First-principles data

| Formula | Symmetry | Theory | Remark | Result | measured |
|---|---|---|---|---|---|
| tetragonal MnFe2CuTe4 | #111 | MACE-MPA-0 (machine-learned potential) | not the ground state; doubtful: it relaxed to a cell whose proportions differ from the given one's by over 8% | Voigt–Reuss–Hill shear modulus 14.94 GPa; polycrystalline Young's modulus (Hill) 34.59 GPa; maximum phonon frequency at Γ (simulation cell) 221.3 cm⁻¹; ΔE_mix vs. P-43m MnCu3Te4 and P-43m MnFe3Te4 -37.09 meV/atom; Poisson's ratio (Voigt–Reuss–Hill average) 0.158; longitudinal sound velocity v_l (polycrystalline) 2.483 km/s | - |
| CoPt6Ni5 | Cmmm | PET-OMat-S (machine-learned potential) | - | Voigt–Reuss–Hill shear modulus 88.07 GPa; polycrystalline Young's modulus (Hill) 231.2 GPa; Poisson's ratio (Voigt–Reuss–Hill average) 0.313; longitudinal sound velocity v_l (polycrystalline) 4.523 km/s; polycrystalline shear wave velocity 2.361 km/s; Debye temperature from elastic constants 331.6 K | - |
| Ti4MoC5 | R-3m | GFN1-xTB (tight binding) | - | Voigt–Reuss–Hill shear modulus 127.9 GPa; polycrystalline Young's modulus (Hill) 324.6 GPa; elastic stiffness c11 415.3 GPa; elastic stiffness c12 151.2 GPa; elastic stiffness c13 151.9 GPa; elastic stiffness c33 372.8 GPa | - |
| rhombohedral Sn2AsTe | #166 | MACE-MPA-0 (machine-learned potential) | - | Voigt–Reuss–Hill shear modulus 23.94 GPa; polycrystalline Young's modulus (Hill) 61.68 GPa; elastic stiffness c11 78.67 GPa; elastic stiffness c12 27.21 GPa; elastic stiffness c13 38.40 GPa; elastic stiffness c33 70.99 GPa | - |
| tetragonal MgPt2In | #139 | PET-OMat-S (machine-learned potential) | - | Voigt–Reuss–Hill shear modulus 51.78 GPa; polycrystalline Young's modulus (Hill) 137.7 GPa; elastic stiffness c11 184.1 GPa; elastic stiffness c12 90.04 GPa; elastic stiffness c13 120.9 GPa; elastic stiffness c33 189.7 GPa | - |
| triclinic SrAs2Se3S | #1 | DFT (PBEsol) | - | Voigt–Reuss–Hill shear modulus 7.17 GPa; polycrystalline Young's modulus (Hill) 19.37 GPa; maximum phonon frequency at Γ (simulation cell) 364.4 cm⁻¹; ΔE_mix vs. P1 SrAs2S4 and P1 SrAs2Se4 -11.08 meV/atom; Poisson's ratio (Voigt–Reuss–Hill average) 0.351; longitudinal sound velocity v_l (polycrystalline) 2.662 km/s | - |
| trigonal SrSiBi2O8 | #147 | DFT (r2SCAN) | doubtful: the cell is unstable against strain in DFT | Voigt–Reuss–Hill shear modulus 15.00 GPa; polycrystalline Young's modulus (Hill) 41.05 GPa; elastic stiffness c11 88.46 GPa; elastic stiffness c12 46.46 GPa; elastic stiffness c13 32.95 GPa; elastic stiffness c33 71.08 GPa | - |
| orthorhombic ordered Cd0.75Hg0.25S | #38 | DFT (PBEsol) | - | Voigt–Reuss–Hill shear modulus 8.74 GPa; polycrystalline Young's modulus (Hill) 24.91 GPa; ΔE_mix vs. P42/mnm HgS and P42/mnm CdS 3.060 meV/atom; Poisson's ratio (Voigt–Reuss–Hill average) 0.426; longitudinal sound velocity v_l (polycrystalline) 3.582 km/s; polycrystalline shear wave velocity 1.289 km/s | - |
| TiTa2Mo | Immm | EAM (force field) | - | Voigt–Reuss–Hill shear modulus 70.72 GPa; polycrystalline Young's modulus (Hill) 187.3 GPa; Poisson's ratio (Voigt–Reuss–Hill average) 0.324; longitudinal sound velocity v_l (polycrystalline) 4.715 km/s; polycrystalline shear wave velocity 2.405 km/s; Debye temperature from elastic constants 311.0 K | - |
| TiNb7 | I4/mmm | PET-OMAD-S (machine-learned potential) | - | Voigt–Reuss–Hill shear modulus 18.50 GPa; polycrystalline Young's modulus (Hill) 53.15 GPa; elastic stiffness c11 163.9 GPa; elastic stiffness c12 137.0 GPa; elastic stiffness c13 118.6 GPa; elastic stiffness c33 182.2 GPa | - |
| monoclinic Bi2Te3 | #8 | r2SCAN+D3(BJ) | - | Voigt–Reuss–Hill shear modulus 15.61 GPa; polycrystalline Young's modulus (Hill) 39.51 GPa; Poisson's ratio (Voigt–Reuss–Hill average) 0.265 | Bi2Te3 (R-3m): shear modulus 18 GPa (polycrystal, 300 K, resonant ultrasound), Young's modulus 32.4 GPa (single crystal, bulk, nanoindentation) |
| orthorhombic ZrPd2Si2 | #36 | PET-OMAD-S (machine-learned potential) | - | Voigt–Reuss–Hill shear modulus 58.09 GPa; polycrystalline Young's modulus (Hill) 155.9 GPa; Poisson's ratio (Voigt–Reuss–Hill average) 0.342; longitudinal sound velocity v_l (polycrystalline) 5.607 km/s; polycrystalline shear wave velocity 2.749 km/s; Debye temperature from elastic constants 368.1 K | - |
| Ca2Mg3Ga | R-3m | PET-OMat-S (machine-learned potential) | - | Voigt–Reuss–Hill shear modulus 14.76 GPa; polycrystalline Young's modulus (Hill) 38.17 GPa; elastic stiffness c11 55.78 GPa; elastic stiffness c12 27.78 GPa; elastic stiffness c13 14.43 GPa; elastic stiffness c33 53.26 GPa | - |
| orthorhombic Ba6Au3SbAs2 | #71 | DFT (PBEsol) | - | Voigt–Reuss–Hill shear modulus 22.01 GPa; polycrystalline Young's modulus (Hill) 55.68 GPa; maximum phonon frequency at Γ (simulation cell) 118.2 cm⁻¹; ΔE_mix vs. Fm-3m Ba2AuSb and Fm-3m Ba2AuAs -0.655 meV/atom; Poisson's ratio (Voigt–Reuss–Hill average) 0.265; longitudinal sound velocity v_l (polycrystalline) 3.026 km/s | - |
| orthorhombic HfZr4CN4 | #44 | PET-OMAD-S (machine-learned potential) | - | Voigt–Reuss–Hill shear modulus 141.5 GPa; polycrystalline Young's modulus (Hill) 353.2 GPa; Poisson's ratio (Voigt–Reuss–Hill average) 0.248; longitudinal sound velocity v_l (polycrystalline) 7.032 km/s; polycrystalline shear wave velocity 4.071 km/s; Debye temperature from elastic constants 589.4 K | - |
| hexagonal YNiSn | #189 | PET-OMat-S (machine-learned potential) | - | Voigt–Reuss–Hill shear modulus 46.90 GPa; polycrystalline Young's modulus (Hill) 120.4 GPa; elastic stiffness c11 155.0 GPa; elastic stiffness c12 46.02 GPa; elastic stiffness c13 78.61 GPa; elastic stiffness c33 116.7 GPa | - |